Simulation summary

Crystal  Symmetry  Functional  Remark  Result  observed
triclinic Ga5Al7O18  #1  G0W0 with the Wannier-Mott model (from r2SCAN)  with the binding by the Wannier-Mott model  calculated E_g^opt (G0W0+BSE) 7.02 eV  -
monoclinic zinc metaphosphate  #5  G0W0 with the Bethe-Salpeter equation (from r2SCAN)  estimated for the indirect exciton, with the direct one at 7.69 eV  calculated E_g^opt (G0W0+BSE) 7.38 eV  -
sphene (calcium titanosilicate)  #15  G0W0 with the Bethe-Salpeter equation (from r2SCAN)  estimated for the indirect exciton, with the direct one at 4.30 eV  calculated E_g^opt (G0W0+BSE) 4.22 eV  -
Rb2SiH6  Fm-3m  G0W0 with the Bethe-Salpeter equation (from r2SCAN)  estimated for the indirect exciton, with the direct one at 4.51 eV  calculated E_g^opt (G0W0+BSE) 4.09 eV  -
M-yttrium orthoniobate  -  G0W0 with the Bethe-Salpeter equation (from r2SCAN)  estimated for the indirect exciton, with the direct one at 4.87 eV  calculated E_g^opt (G0W0+BSE) 4.74 eV  band gap = 4.55 eV (monoclinic fergusonite, powder, UV-vis diffuse reflectance)
tetragonal Na3RhH4  #139  G0W0 with the Bethe-Salpeter equation (from r2SCAN)  -  calculated E_g^opt (G0W0+BSE) 1.65 eV; lowest direct excitonic transition energy from G₀W₀ and the Bethe–Salpeter equation 1.67 eV; calculated exciton binding energy included in the optical gap 0.23 eV  -
orthorhombic BeSiO3  #39  G0W0 with the Bethe-Salpeter equation (from r2SCAN)  estimated for the indirect exciton, with the direct one at 8.55 eV  calculated E_g^opt (G0W0+BSE) 8.35 eV  -
orthorhombic potassium tin trichloride  #62  G0W0 with the Wannier-Mott model (from r2SCAN)  with the binding by the Wannier-Mott model  calculated E_g^opt (G0W0+BSE) 3.15 eV  -
monoclinic BaH(NH2)  #11  G0W0 with the Bethe-Salpeter equation (from r2SCAN)  -  calculated E_g^opt (G0W0+BSE) 4.43 eV; lowest direct excitonic transition energy from G₀W₀ and the Bethe–Salpeter equation 4.43 eV; calculated exciton binding energy included in the optical gap 0.43 eV  -
monoclinic dicalcium aluminosilicate  #4  G0W0 with the Bethe-Salpeter equation (from r2SCAN)  estimated for the indirect exciton, with the direct one at 6.99 eV  calculated E_g^opt (G0W0+BSE) 6.61 eV  Ca2Al2SiO7 (tetragonal, P-421m): optical gap = 5.74 eV (powder, host absorption edge, undoped, diffuse reflectance)
rhombohedral NaZn2InSe4  #166  G0W0 with the Wannier-Mott model (from r2SCAN)  with the Wannier-Mott model standing in for that equation, estimated for the indirect exciton, with the direct one at 2.38 eV  calculated E_g^opt (G0W0+BSE) 2.23 eV  -
orthorhombic KVMoO6  #62  G0W0 with the Bethe-Salpeter equation (from r2SCAN)  -  calculated E_g^opt (G0W0+BSE) 3.10 eV; lowest direct excitonic transition energy from G₀W₀ and the Bethe–Salpeter equation 3.12 eV; calculated exciton binding energy included in the optical gap 2.04 eV  -
wurtzite lithium fluoride  -  G0W0 with the Bethe-Salpeter equation (from r2SCAN)  -  calculated E_g^opt (G0W0+BSE) 11.08 eV; lowest direct excitonic transition energy from G₀W₀ and the Bethe–Salpeter equation 11.08 eV; calculated exciton binding energy included in the optical gap 2.11 eV  LiF (Fm-3m): band gap = 13.6 eV (direct, at zone centre)
monoclinic LiAlSeBr2  #9  G0W0 with the Bethe-Salpeter equation (from r2SCAN)  -  calculated E_g^opt (G0W0+BSE) 5.07 eV; lowest direct excitonic transition energy from G₀W₀ and the Bethe–Salpeter equation 5.07 eV; calculated exciton binding energy included in the optical gap 0.73 eV  -
monoclinic Ca2Ti3O8  #12  G0W0 with the Bethe-Salpeter equation (from r2SCAN)  estimated for the indirect exciton, with the direct one at 4.19 eV  calculated E_g^opt (G0W0+BSE) 4.01 eV  -
LiPO3  Cc  G0W0 with the Bethe-Salpeter equation (from r2SCAN)  -  calculated E_g^opt (G0W0+BSE) 8.24 eV; lowest direct excitonic transition energy from G₀W₀ and the Bethe–Salpeter equation 8.24 eV; calculated exciton binding energy included in the optical gap 1.57 eV  -
orthorhombic ordered Ga2Se0.5S2.5  #25  G0W0 with the Wannier-Mott model (from r2SCAN)  with the binding by the Wannier-Mott model  calculated E_g^opt (G0W0+BSE) 2.22 eV  -
pyrochlore potassium metatantalate  -  G0W0 with the Bethe-Salpeter equation (from r2SCAN)  estimated for the indirect exciton, with the direct one at 5.04 eV  calculated E_g^opt (G0W0+BSE) 4.68 eV  band gap = 4.6 eV (powder)
orthorhombic Sc(SO4)Br  #62  G0W0 with the Bethe-Salpeter equation (from r2SCAN)  -  calculated E_g^opt (G0W0+BSE) 5.25 eV; lowest direct excitonic transition energy from G₀W₀ and the Bethe–Salpeter equation 5.26 eV; calculated exciton binding energy included in the optical gap 1.38 eV  -
orthorhombic dirubidium peroxide  #71  G0W0 with the Bethe-Salpeter equation (from r2SCAN)  -  calculated E_g^opt (G0W0+BSE) 3.49 eV; lowest direct excitonic transition energy from G₀W₀ and the Bethe–Salpeter equation 3.55 eV; calculated exciton binding energy included in the optical gap 1.06 eV  -
rhombohedral K3Mg2PCl4  #166  G0W0 with the Wannier-Mott model (from r2SCAN)  with the Wannier-Mott model standing in for that equation, estimated for the indirect exciton, with the direct one at 4.06 eV  calculated E_g^opt (G0W0+BSE) 3.95 eV  -
Cs2CaSnBr6  Fm-3m  G0W0 with the Bethe-Salpeter equation (from r2SCAN)  -  calculated E_g^opt (G0W0+BSE) 4.65 eV; lowest direct excitonic transition energy from G₀W₀ and the Bethe–Salpeter equation 4.65 eV; calculated exciton binding energy included in the optical gap 0.49 eV  -
rhombohedral rubidium bromate  #160  G0W0 with the Bethe-Salpeter equation (from r2SCAN)  -  calculated E_g^opt (G0W0+BSE) 5.39 eV; lowest direct excitonic transition energy from G₀W₀ and the Bethe–Salpeter equation 5.39 eV; calculated exciton binding energy included in the optical gap 1.38 eV  -
monoclinic Cs2ScGaS4  #5  G0W0 with the Bethe-Salpeter equation (from r2SCAN)  -  calculated E_g^opt (G0W0+BSE) 4.01 eV; lowest direct excitonic transition energy from G₀W₀ and the Bethe–Salpeter equation 4.01 eV; calculated exciton binding energy included in the optical gap 1.01 eV  -